Calculated properties

PBEsol predicts that SrSi2 [P4332] has a volume of 22.7 Å3/atom. When SrSi2 (P4332) is measured, the volume is 23.04 Å³/atom (diffraction). PBE+D3(BJ) gives a neutral Sn vacancy (VSn) in TiSnSe4 [P-3m1, no. 164] (24-atom supercell) an average outward displacement of the defect's nearest neighbors of -0.087 Å and a maximum change in position of a host atom of 0.095 Å. PET-OMat-S (machine-learned potential) predicts that a neutral Ca vacancy in CaF2 [I4/mmm] (under +1% of biaxial strain in the (001) plane, 24-atom cell, Ca-rich) has an E_form of 13.42 eV. PBE gives VW2SiGe5 [Cm] a DOS within ~0.4 eV of EF of 0.340 states/eV per atom and a mixing energy relative to VW2Si6 and VW2Ge6 in the C2/m structure of 17.24 meV/atom.